{"formula": "Na₂Be₄(B₂O₅)(BO₃)₂", "sg": "#1", "xc": "HSE06+D3", "lattice constant a [Å]": 8.786, "lattice constant b [Å]": 12.608, "lattice constant c [Å]": 15.134, "cell angle α [degrees]": 89.99, "cell angle β [degrees]": 89.99, "cell angle γ [degrees]": 69.51}
{"formula": "C15 LuRh₂", "xc": "optB88-vdW", "net moment [μB per atom]": 0.0}
{"formula": "LaRh", "sg": "#63", "xc": "vdW-DF3-opt2", "volume [Å³ per atom]": 23}
{"formula": "tetragonal KN₃", "sg": "#140", "lab value": "a = 6.113, c = 7.094 Å (X-ray diffraction)", "xc": "r²SCANh", "lattice constant a [Å]": 6.092, "lattice constant c [Å]": 7.012}
{"formula": "ThCr2Si2-type BaPd2As2", "sg": "I4/mmm", "xc": "SCAN", "energy of formation [eV per atom]": -0.8}
{"formula": "C14 ZrAl₂", "sg": "#194", "xc": "LAK", "volume [Å³ per atom]": 18}
{"formula": "LuN", "sg": "Fm-3m", "lab value": "a = 4.766 Å (rock-salt)", "xc": "optB88-vdW", "lattice constant a [Å]": 4.752}
{"formula": "TiCl₄", "sg": "#14", "xc": "vdW-DF3-opt2", "energy of formation [eV per atom]": -1.8}
{"formula": "chalcopyrite CdSnAs2", "sg": "I-42d", "lab value": "a = 6.092 Å (chalcopyrite, X-ray diffraction)", "xc": "GGA-PBEsol", "lattice constant a [Å]": 6.109, "lattice constant c [Å]": 11.988}
{"formula": "KNb₃O₈", "sg": "#63", "case": "with r2SCAN cell and atomic positions", "lab value": "optical gap = 3.06 eV (solid-state synthesis, photocatalyst powder)", "xc": "G0W0 from HSE06", "computed band gap [eV]": 5.0}
{"formula": "A-type Ce₂O₃", "lab value": "Ce2O3 (P321): volume = 15.80 Å³/atom (diffraction)", "xc": "GGA-PBE", "volume [Å³ per atom]": 15}
{"formula": "CaPtO3", "sg": "Cmcm", "xc": "MS2", "computed least direct gap [eV]": 1.83}
{"formula": "La2Zr2O7", "sg": "Fd-3m", "xc": "HSEsol", "computed least direct gap [eV]": 5.57}
{"formula": "Cu₂MnAl Heusler alloy", "sg": "#225", "lab value": "ordered moment = 4 μB (Heusler, for Mn)", "xc": "BEEF-vdW", "spin moment of Mn [μB]": 3.55}
{"formula": "filled skutterudite CeFe₄P₁₂", "xc": "rVV10", "spin moment of Ce [μB]": 0.00}
{"formula": "α-Mn₃O₄", "xc": "revPBE+D3", "remark": "D3 may have made this false", "highest phonon at Γ with LO-TO splitting [cm⁻¹]": 620}